Relaxed structures from a DFT study of interstitial W in CeO2 (Fm-3m)

They can include metastable forms and reference structures, such as a clean host or a free molecule. Learned potentials proposed many of the starting structures, and made any amorphous part.

A periodic cell (Ce20O40W, charge +4, atomic moments summing to 1.8 μB), relaxed in r2SCAN with forces of up to 0.11 eV/Å left:
61
Lattice="-2.7188 5.4377 8.1565 8.1565 5.4377 2.7188 -8.1565 5.4377 -2.7188" pbc="T T T"
O -6.749 6.747 -1.356
Ce -2.715 2.697 -0.021
Ce -5.399 5.413 -0.038
Ce -2.735 8.165 0.001
O -4.056 4.07 1.304
O -1.356 4.101 1.334
O 1.378 4.076 1.321
O -4.109 6.762 1.345
O -1.391 6.797 1.334
O 1.319 6.756 1.311
O -1.354 9.523 1.33
O 1.355 9.503 1.319
O 4.058 4.075 1.374
O 4.058 6.775 1.428
O -4.065 9.516 1.373
O -6.986 7.002 1.593
Ce 0.017 2.7 2.425
W -8.256 8.27 2.6
Ce -2.714 5.445 2.68
Ce 2.713 5.404 2.739
Ce -5.235 8.132 2.747
Ce -0.033 8.18 2.655
Ce -2.695 10.9 2.705
O -6.997 9.273 3.879
O -9.473 9.477 3.918
O -1.363 6.819 4.035
O 6.814 6.765 4.008
O 1.387 6.861 4.026
O 1.391 9.57 4.025
O 1.24 4.037 4.127
O -4.014 6.799 4.066
O 4.104 6.777 4.091
O -4.106 9.542 4.106
O -1.373 9.529 4.053
O -4.101 12.221 4.053
O -1.299 12.376 4.103
O -1.234 3.972 4.167
Ce 0.003 5.734 5.416
Ce 2.762 8.162 5.374
Ce 0.03 10.671 5.447
Ce -2.995 13.603 5.405
Ce -2.744 8.179 5.458
Ce -5.429 10.873 5.451
O -1.132 12.437 6.578
O 4.083 9.55 6.73
O -4.084 6.796 6.765
O 1.392 6.751 6.81
O -1.369 6.858 6.811
O 1.375 9.432 6.782
O -6.788 9.524 6.751
O -4.085 9.521 6.803
O -1.374 9.57 6.809
O -6.765 12.221 6.797
O -4.065 12.206 6.79
O 1.401 12.176 6.85
Ce -2.745 10.871 8.145
Ce 2.691 10.901 8.144
Ce 0.05 8.158 8.178
Ce 0.011 13.545 8.34
O 4.033 9.526 9.507
Ce 5.442 10.843 10.813

A periodic cell (Ce20O40W, charge +6), relaxed in r2SCAN with forces of up to 0.15 eV/Å left:
61
Lattice="-2.7188 5.4377 8.1565 8.1565 5.4377 2.7188 -8.1565 5.4377 -2.7188" pbc="T T T"
O -6.73 6.734 -1.318
Ce -2.716 2.68 -0.001
Ce -5.373 5.401 -0.049
Ce -0.064 5.399 0.043
Ce -2.719 8.192 -0.001
O 1.344 4.04 1.321
O -4.066 4.079 1.286
O 1.294 6.736 1.313
O -4.15 6.784 1.344
O -1.429 6.793 1.344
O -1.313 9.521 1.332
O -1.373 4.088 1.428
O 4.032 4.083 1.381
O -3.983 9.531 1.391
O 1.377 9.476 1.39
O 4.044 6.779 1.455
O -7.065 7.098 1.669
Ce 0.017 2.667 2.388
Ce -2.763 5.474 2.653
W -8.161 8.163 2.715
Ce -5.112 8.203 2.735
Ce -0.062 8.156 2.661
Ce -2.655 10.928 2.732
Ce 2.703 5.379 2.783
O -7.105 9.216 3.811
O -1.389 6.706 4.047
O 6.832 6.776 3.979
O -9.559 9.542 4.037
O 1.388 9.61 4.044
O -1.329 12.211 4.028
O 1.401 4.105 4.111
O -4.04 6.833 4.059
O 4.103 6.79 4.122
O 1.355 6.906 4.05
O -1.383 9.41 4.081
O -4.123 9.576 4.143
O -4.116 12.271 4.092
O -1.053 3.783 4.336
Ce 0.001 5.781 5.435
Ce 2.773 8.157 5.374
Ce 0.001 10.535 5.437
Ce -3.043 13.64 5.418
Ce -2.774 8.159 5.495
Ce -5.394 10.909 5.498
O -1.093 12.533 6.484
O -4.102 6.789 6.749
O -6.784 9.525 6.724
O 4.123 9.574 6.727
O 1.39 6.703 6.824
O -1.354 6.906 6.817
O 1.383 9.406 6.789
O -1.389 9.611 6.826
O -6.726 12.231 6.806
O -4.007 12.221 6.807
O 1.331 12.204 6.843
O -4.091 9.517 6.865
Ce 2.656 10.93 8.137
Ce -2.701 16.256 8.087
Ce 0.06 8.155 8.209
Ce -0.015 13.542 8.474
O 3.982 9.53 9.479

A periodic cell (Ce20O40W, charge +5, atomic moments summing to 0.9 μB), relaxed in r2SCAN:
61
Lattice="-2.7188 5.4377 8.1565 8.1565 5.4377 2.7188 -8.1565 5.4377 -2.7188" pbc="T T T"
O -6.733 6.746 -1.322
Ce -2.718 2.687 -0.003
Ce -5.387 5.401 -0.036
Ce -0.05 5.401 0.03
Ce -2.72 8.186 -0.001
O -4.065 4.083 1.303
O 1.353 4.061 1.321
O 1.296 6.747 1.317
O -4.126 6.779 1.342
O -1.413 6.79 1.343
O -1.322 9.517 1.331
O -1.375 4.094 1.403
O 4.042 4.079 1.383
O 4.052 6.771 1.439
O -3.998 9.539 1.383
O 1.368 9.499 1.392
O -7.066 6.981 1.65
Ce 0.013 2.684 2.449
Ce -2.751 5.472 2.666
W -8.159 8.161 2.714
Ce -5.173 8.187 2.73
Ce -0.046 8.153 2.657
Ce -2.672 10.929 2.724
Ce 2.711 5.381 2.763
O -7.088 9.331 3.809
O -1.383 6.765 4.047
O 6.824 6.77 3.993
O -1.356 12.319 4.044
O 1.385 3.995 4.082
O -4.04 6.812 4.067
O 4.104 6.794 4.113
O 1.369 6.856 4.051
O -9.544 9.432 4.069
O -1.383 9.458 4.066
O 1.389 9.548 4.05
O -4.118 9.563 4.139
O -4.115 12.25 4.083
O -1.07 3.896 4.341
Ce 0 5.777 5.435
Ce 2.777 8.159 5.389
Ce 0.001 10.538 5.435
Ce -2.984 13.626 5.422
Ce -2.777 8.159 5.48
Ce -5.405 10.909 5.486
O -1.09 12.418 6.501
O -6.783 9.532 6.747
O 4.118 9.563 6.731
O -4.103 6.794 6.757
O 1.384 6.764 6.824
O -1.369 6.856 6.819
O -4.091 9.52 6.847
O -1.388 9.548 6.819
O 1.384 9.455 6.803
O -6.744 12.229 6.807
O -4.031 12.216 6.809
O 1.358 12.315 6.826
Ce 2.672 10.93 8.145
Ce -2.71 16.256 8.105
Ce 0.046 8.153 8.212
Ce -0.013 13.559 8.418
O 3.997 9.539 9.487
